| compound | symmetry | case | lab value | theory | remark | computed band gap Eg [eV] |
|---|---|---|---|---|---|---|
| lithium cesium tungstate | F-43m, cubic | - | - | AM05 | - | 4.76 |
| HfZrGe2O8 | P2, monoclinic | biaxial ε∥ = +1%, (100) plane | - | HSE06@PBE | - | 5.43 |
| Bi2TeSe | P3m1, trigonal | - | - | r2SCAN0 | doubtful: the step to a band edge, which was taken from another method's bands, may not hold here | 0.78 |
| Ga3Al5As8 | P3m1, trigonal | P3m1 configuration, 25% heteroatomic pairs | - | PW91 | - | 1.14 |
| hafnium(IV) carbide | P3m1, trigonal | - | - | DFT-PBE | - | 0.65 |
| Ni3Au2Cd3 | Pmmm, orthorhombic | biaxial ε∥ = +0.8%, (001) plane | - | DFT-PBEsol | - | 0.00 |
| WMoSe4 | P-6m2, hexagonal | - | Mo0.5W0.5Se2 (monolayer, P63/mmc): optical gap = 1.65 eV (monolayer, 12 K, photoluminescence) | DFT-PBE | - | 0.77 |
| Mg2CdO3 | Immm, orthorhombic | same cell size and shape as Mg2ZnO3 | - | DFT-PBE | - | 2.12 |
| double perovskite strontium gallium tantalate | Fm-3m, cubic | - | - | rev-vdW-DF2 | - | 4.08 |
| Ta3VSe10 | Amm2, orthorhombic | at p = 1.5 GPa | - | revPBE | - | 0.19 |
| Mg2TiGeO6 | R3, rhombohedral | - | - | GW (G₀W₀@PBE) | - | 5.30 |
| Al7PAs6 | R3m, rhombohedral | - | - | PBE0+D3(BJ) | - | 2.76 |
| MgMnSe2 | P-4m2, tetragonal | at p = 1 GPa | - | PBE+U | - | 2.58 |
| Cd2STe | P-4m2 | - | - | DFT-PBE | - | 0.47 |
| Ca2MgCdN2I2 | Cmm2 | - | - | HSE06@PBE | - | 1.67 |
| Ti4VN5 | R-3m, rhombohedral | biaxial ε∥ = +0.75%, (11-20) plane | - | DFT-r2SCAN | - | 0.00 |
| Ti2S3Se | - | two-dimensional (2D) nanosheet, +2% uniaxial strain along the shortest lattice vector | - | DFT-r2SCAN | - | 0.77 |
| TiSn2S3Se3 | P3m1, trigonal | biaxial ε∥ = +1.6%, (0001) plane | - | DFT (LDA) | doubtful: the gap is so narrow that the bands may be crossed or inverted | 0.11 |
| ScIn2GaN4 | P3m1, trigonal | biaxial ε∥ = -2.4%, (0001) plane | - | DFT-HSE06 | - | 1.84 |
| InAlP2 | R3m, rhombohedral | (0001) in-plane biaxial strain of +2%, no out-of-plane cell relaxation | In0.5Al0.5P (zincblende random alloy, F-43m): smallest direct gap = 2.6 eV (film, low-temperature optical absorption) | HSE03 | - | 1.67 |
| InGa5P2As4 | Pm, monoclinic | - | - | PBE0 | - | 2.11 |
| NbZr3O8 | Pmmm, orthorhombic | - | - | DFT-PBEsol | - | 0.00 |
| matlockite-type SrFCl | - | - | - | DFT-HSE06 | - | 7.34 |
| HfPtS2Se2 | P3m1, trigonal | +2% [1-100] uniaxial strain, lateral dimensions fixed | - | DFT (LDA) | - | 0.48 |